Simulation summary

* ReMn₅Pt₂ (No. 123), biaxially strained by +1.5% in the (001) plane: DFT-PBE net magnetization 0.49 μB/atom
* Zn₂CrNi₃O₈ (No. 166): PBE+U net magnetization 0.43 μB/atom
* Ni₄TiSnO₈ (No. 216): DFT-HSE06 (remark: not the ground state) net magnetization 0.57 μB/atom
* Co3Ni2Ge2Si3 (Cmmm): DFT-PBE net magnetization 0.14 μB/atom
* EuMg₂Bi₂ (No. 164), biaxially strained by +2.4% in the (0001) plane: DFT (LDA) net magnetization 1.40 μB/atom; vs measured: unstrained EuMg2Bi2 (trigonal CaAl2Si2-type, P-3m1): saturation moment per atom = 1.36 μB (single crystal, 2 K, SQUID magnetometry)
* MnAu (No. 221): DFT (LDA) (remark: not the ground state) net magnetization 1.92 μB/atom
* MnSe (No. 194): DFT-HSE06 (remark: not the ground state) net magnetization 2.37 μB/atom
* MnPdGe₄ (No. 140): DFT-PBE net magnetization 0.00 μB/atom
* FeRhPdAl (No. 47): DFT-PBE (remark: not the ground state) net magnetization 0.84 μB/atom
* FePtNi₂ (No. 65): LAK net magnetization 1.28 μB/atom
* Ni₃SO₆ (No. 146): HSEsol (remark: not the ground state) net magnetization 0.60 μB/atom
* Co₃Pt₂Ni₃ (No. 6), uniaxial [010] strain of +4.5%: DFT-PBE net magnetization 0.99 μB/atom
* Pb₂ZrRuO₆ (No. 123): r²SCAN+rVV10 net magnetization 0.22 μB/atom
* RhCu (No. 221): DFT-r2SCAN net magnetization 0.58 μB/atom
* Zr₂VTiSe₈, isolated sheet: WC net magnetization 0.09 μB/atom
* Mn₂CoNiGe₂ (No. 187), biaxially strained by -1.5% in the (0001) plane: DFT-r2SCAN net magnetization 1.26 μB/atom